| formula | symmetry | case | measured | theory | remark | highest-frequency Γ mode without LO–TO splitting [cm-1] |
|---|---|---|---|---|---|---|
| HgZnTe2 | P3m1 | - | - | DFT (PBE) | without LO-TO splitting | 162 |
| Ti2PdNiSi4 | Pm | - | - | DFT (PBEsol) | without LO-TO splitting | 464 |
| SiGe | R-3m | +1% (0001) biaxial strain | Si0.5Ge0.5 (diamond-type random alloy, Fd-3m): highest zone-centre phonon = 490 cm⁻¹ (film, 300 K, Raman scattering) | Tersoff (force field) | without LO-TO splitting | 493 |
| HfWTiO6 | Imm2 | - | - | MACE-MPA-0 (machine-learned potential) | without LO-TO splitting | 620 |
| LaMn3Si2 | P6/mmm | - | - | SevenNet-l3i5 (machine-learned potential) | without LO-TO splitting | 374 |
| Ni3GeSi | Cmcm | - | - | PET-OMat-S (machine-learned potential) | without LO-TO splitting | 401 |
| K2PtSeS | Pmmm | -0.8% biaxial strain in the (001) plane | - | DFT (LDA) | without LO-TO splitting | 351 |
| BaGa2H2 | P-3m1 | under uniaxial strain of -1.5% in the [0001] direction | - | DFT (r2SCAN) | without LO-TO splitting | 1484 |